an optimally tuned hybrid with spin-orbit coupling run on CuBS2 (I-42d, #122) finished: theoretical energy band gap = 2.94 eV [observed: optical gap = 3.61 eV (at an unstated temperature, by diffuse reflectance, on a powder)]
r2SCAN run on AlMgSiN3 (Cc, #9) finished: net magnetic moment μ = 0.00 μB/atom
PBE run on EuNi2Ru2B4 (P-4) finished: cell volume per atom = 11.7 A^3/atom
r2SCAN run on TaThO4Cl (C2/m, #12) finished: volumetric mass density = 6.39 g/cm3, energy above the lowest-energy combination of other phases = 72 meV per atom, cohesive energy per atom = 7.06 eV per atom
the free ion's multiplets run on EuCaNH (R-3m, #166) finished: effective magnetic moment of the free f ion at 300 K = 7.9 Bohr magnetons
r2SCAN run on AlNi2Y2 (Immm, #71) finished: compression modulus = 96 GPa
PBE run on VNiB2 (Pmma) finished: formation enthalpy = -0.45 eV per atom
r2SCAN+rVV10 run on C2F (P-3m1, #164) finished: shear modulus of elasticity = 90 GPa, Young's modulus = 219 GPa
r2SCAN+rVV10 run on Na3Li3Al2F12 (Ia-3d) finished: cell volume per atom = 10.7 A^3/atom [observed: volume = 11.13 Å³/atom (diffraction)]
r2SCAN run on ThOS (P4/nmm, #129) finished: formation enthalpy = -3.36 eV per atom
r2SCAN run on Ti2SeS2 (Immm, #71) finished: formation enthalpy = -1.46 eV per atom
r2SCAN run on RbMnCoH5 (Imma) finished: cell volume per atom = 11.4 A^3/atom